SnAuLi2 in F-43m, under an applied pressure of 8 GPa
functional: PET-OMAD-S (machine-learned potential)
B_0: 101 GPa

AlRu in Pm-3m, at the lattice parameters of RuSi
functional: GGA-PBEsol
electrical resistivity at 300 K: 5.3 μΩ·cm
lab value: unstrained AlRu (Pm-3m): resistivity = 14.3 μΩ cm (polycrystal, 300 K, van der Pauw)